First-principles data

According to SCAN, ZrPd [P4/nmm] has an enthalpy of formation of -0.68 eV per atom. In experiments on ZrPd (Cm), the formation enthalpy is -122.6 kJ/mol (high-temperature mixing calorimetry at 1400 K).
According to LAK, Ti3TaNb2GeSi2 [Amm2] (remark: doubtful: it includes the strain energy of another functional's geometry) has an enthalpy of formation of -0.62 eV per atom.
At the PBEsol level, orthorhombic Hf1 O8 Sn3 [Cmmm] (-2.25% biaxial strain parallel to (100)) shows a unit-cell parameter a of 6.827 Å, a b lattice parameter of 6.627 Å, a c-axis lattice parameter of 6.283 Å, a density of 7.741 g/cc, an average nearest-neighbor distance of 2.036 Å and a shortest bond length from Hf to its first coordination sphere of 2.026 Å.
At the PBEsol level, CuAlTiSe4 [I-4] shows a calculated smallest valence-to-conduction band gap at the same k-point of 1.304 eV.
According to PET-OMat-S (machine-learned potential), tetragonal Cu2 Ga2 La1 [P4/nmm] has an enthalpy of formation of -0.45 eV per atom.
According to PET-OMat-S (machine-learned potential), orthorhombic Al1 Ga2 P3 [C222] has a Debye characteristic temperature from elastic data of 452.6 K.
At the r2SCAN+rVV10 level, monoclinic ordered AgBiSe0.5S2.5 [Cm] (P = 3 GPa) shows a calculated bandgap energy of 0.00 eV.
According to OFR2, tetragonal ordered Sn0.5Si0.5O2 [P4122] has an enthalpy of formation of -1.90 eV per atom.
According to HSE06, cubic Co1 V1 [Pm-3m] (+3% uniaxial strain parallel to [111]) has a net magnetization of 1.01 μ_B/atom.
According to r2SCAN, AgMnPO5 [P-1] has a net magnetization of 0.00 μ_B/atom.
At the LAK level, hexagonal Hf4 Mg1 N2 S1 [P-6m2] (remark: doubtful: it includes the strain energy of another functional's geometry) shows an enthalpy of formation of -1.23 eV per atom.
According to PBEsol, monoclinic Co1 Mn1 Ni2 Pt2 [P2] has a density of 13.99 g/cc, an average nearest-neighbor distance of 2.541 Å, a unit-cell parameter a of 4.406 Å, a b lattice parameter of 2.643 Å, a c-axis lattice parameter of 6.340 Å and an interaxial angle β in the conventional cell of 92.25 degrees.
At the rMS-RPBEl level, trigonal Te1 Tl2 [P-3m1] shows a volume of 38.6 Å3/atom. Measurements on Te1 Tl2 (C2/c) find a volume of 32.68 Å³/atom (293 K, diffraction).
At the TM level, rhombohedral Co1 Cr1 F6 [R-3] shows a net magnetization of 0.12 μ_B/atom.
According to PBEsol+DMFT, Pb3MnBi2O9 [P-3m1] has a largest local d moment surviving at long times in the paramagnet of 3.204 Bohr magnetons and a max. instantaneous d moment of 3.399 Bohr magnetons.
At the vdW-DF-cx level, Na6AsPS8 [Pm] (+1% uniaxial strain along [001]) shows a calculated smallest valence-to-conduction band gap at the same k-point of 2.269 eV.
At the BEEF-vdW level, NiNa2CuO4 [P2/m] shows a volume of 10.7 Å3/atom.
At the r2SCAN level, SiGe3N4O2 [P1] (+4.5% biaxial strain in the (001) plane) shows a volume of 14.2 Å3/atom.
According to HSE06, rhombohedral As2 Cu1 Fe1 O6 [R3] (remark: doubtful) has a calculated bandgap energy of 0.51 eV.
According to rVV10, monoclinic Nb2 Pt1 S4 Se2 [C2/m] has a volume of 20.9 Å3/atom.
According to r2SCAN, chalcopyrite AgAlS2 [I-42d] (+1% biaxial strain in the (100) plane) has a volume of 21.3 Å3/atom. Experiment gives unstrained AgAlS2 (I-42d) a volume of 20.80 Å³/atom (diffraction).
At the PBEsol level, orthorhombic Ag1 Cu2 O4 [Imma] (-1.5% equibiaxial strain in (010), other strain components zero) shows a R at 589 nm of 40.47 %, an index of refraction at 589 nm of 2.684, an Im(ñ) at 589 nm of 2.112, an index of refraction at 193 nm of 1.576 and an Im(ñ) at 193 nm of 1.377.
According to SCAN+rVV10, tetragonal Ac1 In1 O1 Te2 [P4/nmm] (remark: doubtful: it includes the strain energy of another functional's geometry) has an enthalpy of formation of -1.78 eV per atom.
According to PET-OMat-S (machine-learned potential), trigonal In3 Pd4 Sn3 [P3m1] has a bulk modulus B0 of 77 GPa.